| compound | space group | functional | result | lab value |
|---|---|---|---|---|
| Y4Al | I4/m | r²SCAN | computed bandgap 0.00 eV | - |
| MgZrNi2Sb2 | I-42d | r2SCAN+SOC | r2SCAN band gap with spin-orbit coupling 0.34 eV | - |
| NaH3Se2O6 | No. 14 | r²SCAN | elastic modulus c44 18.7 GPa; elastic modulus c55 21.7 GPa; elastic modulus c66 12.7 GPa; elastic modulus c15 0.7 GPa; elastic modulus c25 -3.2 GPa; elastic modulus c35 -6.8 GPa | - |
| Dy4B4O11F2 | C2/c | r²SCAN | shear modulus 72.8 GPa; E 190 GPa; Poisson's ratio ν 0.30; volumetric mass density 7.25 g/cm^3; bulk modulus B 160 GPa; universal anisotropic index 0.27 | - |
| Sr6Sn2O | No. 14 | r²SCAN | Bader volume averaged over Sr sites 23.1 Å³; Bader volume averaged over Sn sites 63.2 Å³; Bader volume averaged over O sites 17.5 Å³ | - |
| Si | No. 11 | r²SCAN | hole effective mass along b 0.34 m0; hole mass along the a-axis 0.55 m0; mh* (⊥ ab plane) 3.2 m0 | Si (phase not stated): hole mass = 0.16 m_e (lowest hole mass) |
| U2FeAl20 | No. 121 | r²SCAN | D(EF) with spin-orbit interaction 0.49 per eV per atom | - |
| ZnCoIrO6 | No. 163 | r2SCAN+U | Bader volume averaged over Zn sites 8.8 Å³; Bader volume averaged over Co sites 6.9 Å³; Bader volume averaged over Ir sites 10.2 Å³; Bader volume averaged over O sites 10.9 Å³ | - |
| Nb3V4Sn2 | No. 164 | r²SCAN | ε″ (interband, 3 eV) 24; ε″ (interband, 5 eV) 11 | - |
| Ti3O5 | No. 12 | r2SCAN+U | electron DOS mass mde 3.6 m0; effective conduction band density of states (300 K) 1.7e+20 per cm³; energy difference from the first conduction band to the next with the same spin 0.08 eV; effective mass (holes) 3.2 m0; hole density-of-states effective mass 4.7 m0; NV (300 K) 2.5e+20 per cm³ | - |
| Hf4ZrIn | No. 12 | r²SCAN | principal component of the electric field gradient at the zirconium site -8.19 ×10²¹ V/m²; Zr quadrupolar asymmetry parameter ηQ 0.11; Zr NQCC (absolute value) 34.8 MHz; highest nuclear quadrupole resonance frequency of zirconium 10.4 MHz; principal component of the electric field gradient at the indium site 1.18 ×10²¹ V/m²; In quadrupolar asymmetry parameter ηQ 0.57 | - |
| Sc2Te | No. 12 | r2SCAN+rVV10 | mean atoms-in-molecules (AIM) charge on Sc 0.73 e; mean atoms-in-molecules (AIM) charge on Te -1.46 e | - |
| Ti5TaFe6 | No. 65 | r²SCAN | average volume per atom 13.2 Å³/atom | - |
| CoPaON | P4/mmm | r²SCAN | modulus of the Co atomic spin moment with SO coupling 1.85 Bohr magnetons; total spin magnetization with SOC 0.17 μB per formula unit | - |
| Y6Ru2Cu | No. 71 | r²SCAN | ρ × λ (worst axis) 48.7 ×10⁻¹⁶ Ω m² | - |
| TlHg2MoF6 | No. 71 | r2SCAN+U | total magnetic moment per atom 0.10 μB per atom | - |
| Y3Cu4Zn4 | No. 71 | r²SCAN | N_4d(EF) of Y in states/(eV·Y atom) 1.13; N_3d(EF) of Cu in states/(eV·Cu atom) 0.089; N_3d(EF) of Zn in states/(eV·Zn atom) 0.011 | - |
| Ca2RuAuN | No. 123 | r²SCAN | average volume per atom 18.9 Å³/atom | - |
| C7H7BrN2S | No. 2 | r2SCAN+rVV10 | average volume per atom 11.5 Å³/atom | volume = 11.90 Å³/atom (100 K, diffraction) |
| Rb2Sm2PaTe6 | No. 12 | r2SCAN+rVV10 | Bader volume averaged over Rb sites 30.6 Å³; Bader volume averaged over Sm sites 20.1 Å³; Bader volume averaged over Pa sites 23.3 Å³; Bader volume averaged over Te sites 50.9 Å³ | - |
| Li2CeNpF8 | No. 82 | r2SCAN+U | average volume per atom 13.4 Å³/atom | - |
| Mg6CdIn | No. 187 | r²SCAN | N_4d(EF) of Cd in states/(eV·Cd atom) 0.007; N_5s(EF) of In in states/(eV·In atom) 0.092; N_5p(EF) of In in states/(eV·In atom) 0.46 | - |
| KMgVO4 | No. 148 | r2SCAN+SOC | valence-band spin splitting 0.00 meV; valence-band spin-splitting coefficient α 0.00 eV Å; conduction band spin-splitting energy 0.00 meV; spin-splitting parameter α of the conduction band 0.00 eV Å | - |
| WFeRu2 | P4/mmm | r²SCAN | Bader volume averaged over W sites 13.8 Å³; Bader volume averaged over Fe sites 10.5 Å³; Bader volume averaged over Ru sites 15.2 Å³ | - |
| La2Pd3Ge3 | No. 59 | r²SCAN | average interband ε₂ between 800 and 2500 nm 27 | - |
| Y2V4Ga3C3 | No. 15 | r²SCAN | dNN(V–C) 2.01 Å; dNN(Y–C) 2.43 Å; first-neighbor distance r(Ga–Ga) 2.69 Å | - |
| Li2B12H12 | P21/c | r2SCAN shifted to the HSE06 gap | refractive index n (λ → ∞) 1.79; ion-clamped dielectric constant 3.20; 589 nm refractive index 1.82; static electronic birefringence 0.018; refractive-index anisotropy at 589 nm 0.019; Abbe number (νd) 43 | - |
| CsTlPb | No. 8 | r²SCAN | absorption cross section per particle volume (C_abs/V) for a small sphere immersed in water, 400 to 700 nm 16 μm²/μm³; absorption cross section per particle volume (C_abs/V) for a small sphere immersed in water, 700 to 1350 nm 4.4 μm²/μm³ | - |
| Ti5AgAl4 | P4/mmm | r²SCAN | average volume per atom 16.2 Å³/atom | - |
| HfZr2B6 | No. 191 | r²SCAN | reflectivity (450 nm) 50 %; reflectivity (550 nm) 52 %; reflectivity (633 nm) 53 %; reflectivity (650 nm) 54 % | - |
| SrHf(AsO4)2 | No. 12 | r²SCAN | pressure coefficient of the band gap dE_g/dP 29.7 meV/GPa; computed V(dE_g/dV) -1.41 eV; computed direct-gap volume deformation potential aV -1.41 eV; bulk modulus B 47.7 GPa | - |
| La3Pt4Cu2 | No. 12 | r²SCAN | N_5d(EF) of La in states/(eV·La atom) 0.53; N_4f(EF) of La in states/(eV·La atom) 0.051; N_5d(EF) of Pt in states/(eV·Pt atom) 0.22; N_3d(EF) of Cu in states/(eV·Cu atom) 0.12 | - |